Computed values

| Compound | Space group | Case | measured | Functional | Remark | Result |
|---|---|---|---|---|---|---|
| Lu2S3 | R-3c | - | - | optB88-vdW | - | average volume per atom 23.6 Å3/atom |
| Sb4Se3Te3 | C2/m | - | - | PET-OMAD-S (machine-learned potential) | doubtful: it includes the strain energy of another functional's geometry | enthalpy of formation -0.17 eV atom⁻¹ |
| strontium ruthenium niobium oxide (Sr2RuNbO6) | No. 123 | - | - | MACE-MPA-0 (machine-learned potential) | without LO-TO splitting | highest Γ-point phonon frequency 586 1/cm |
| SnSi3 | P3m1 | +2.4% uniaxial strain along [1-100] | - | PBEsol | - | softest optical mode frequency at q = 0 (negative if unstable) 63.97 1/cm |
| cubic Laves phase Fe2Zr | - | - | volume = 14.83 Å³/atom (diffraction) | PET-OMat-S (machine-learned potential) | - | average volume per atom 14.5 Å3/atom |
| Bi2ClLuO4 | No. 123 | -1% equibiaxial strain in (001) | - | PET-OMat-S+D3(BJ) (machine-learned potential) | - | energy relative to the unstrained structure 2.599 meV atom⁻¹; average in-plane stress (σ_xx + σ_yy)/2 (tensile > 0) -2.617 GPa |
| S3Se5Sn4 | No. 8 | in the W4S3Se5 lattice | - | PBE+D3(BJ) | - | DOS within ~0.4 eV of E_F 0.420 states/eV per atom |
| tantalum germanide (TaGe) | No. 216 | - | - | PET-OMat-S (machine-learned potential) | - | average volume per atom 24.9 Å3/atom |
| wurtzite GeSi | No. 186 | - | - | optB88-vdW | - | average volume per atom 22.2 Å3/atom |
| AlIn intermetallic | No. 123 | uniaxial [001] strain of +1.5% | - | PET-OMat-S (machine-learned potential) | doubtful: it relaxed to a cell whose proportions differ from the given one's by over 8% | energy relative to the unstrained structure 0.322 meV atom⁻¹; longitudinal stress in uniaxial tension (+) or compression (−) 0.344 GPa |
| InAl2Bi3 | I-4m2 | - | - | PBEsol | - | average volume per atom 33.9 Å3/atom |
| MoSeTe | - | 2D slab, strained +1.2% along both in-plane axes | - | HSEsol | - | calculated smallest valence-to-conduction band gap at the same k-point 1.812 eV |